Calculated properties

HSE06 run on Cs6SbTe5O11F7 [P-1, triclinic] finished: computed energy gap = 5.0 eV
r²SCAN+rVV10 run on KMnO4 [Pnma, orthorhombic] finished: computed energy gap = 2.2 eV
r2SCAN run on WSeS [Pnma, orthorhombic] finished: computed energy gap = 1.4 eV [experiment: WSeS (P3m1): optical gap 1.84 eV (film, 1 layer, photoluminescence band centre)]
HSE06 run on KPtGa2 [P21/c, monoclinic] finished: computed energy gap = 0.1 eV
HSE06 run on Cd2ZrSiN4 [Pc, monoclinic] finished: computed energy gap = 2.4 eV
HSE06 run on YB3O6 [P21, monoclinic] finished: computed energy gap = 7.0 eV
r2SCAN run on La2BiO2 [Cmce] finished: computed energy gap = 0.4 eV
HSE06 run on BiAs2P7 [P21/c, monoclinic] finished: computed energy gap = 2.3 eV